Q: What does PET-OMAD-S (machine-learned potential) give for Ni2TaSi2 (I4/mmm, no. 139)?
A: The atomic volume is 12.6 Å³/atom.

Task: estimate the PBE0+SOC result for In2GaAlP4 (R3m).
Answer: atomic volume 22.9 Å³/atom

Q: What does LDA give for CsCl-type PdLi (under biaxial strain of +3% in the (111) plane)?
A: The atomic volume is 12.7 Å³/atom.
As measured, unstrained PdLi (Pm-3m) has a volume of 13.19 Å³/atom (diffraction).

Task: estimate the HSE06 result for Ga6AuLa (P4/mmm, no. 123) (P = 5 GPa).
Answer: atomic volume 18.8 Å³/atom

Task: estimate the r2SCAN result for stannite-type HgCu2GeS4.
Answer: atomic volume 19.9 Å³/atom
When HgCu2GeS4 (I-42m) is measured, the volume is 19.84 Å³/atom (diffraction).

Q: What does rigid-ion Morse (force field) give for B1 zinc monoxide (under biaxial strain of +1.5% in the (110) plane)?
A: The atomic volume is 9.2 Å³/atom.
As measured, unstrained ZnO (P63mc) has a volume of 11.90 Å³/atom (293 K, diffraction).

Task: estimate the r2SCAN result for WTaGeSi3 (P4mm, no. 99) (under biaxial strain of +0.8% in the (100) plane).
Answer: atomic volume 14.5 Å³/atom

Task: estimate the HSE06 result for Bi4Ga4CdTe (R3m, no. 160) (under biaxial strain of -1.5% in the (11-20) plane).
Answer: atomic volume 32.0 Å³/atom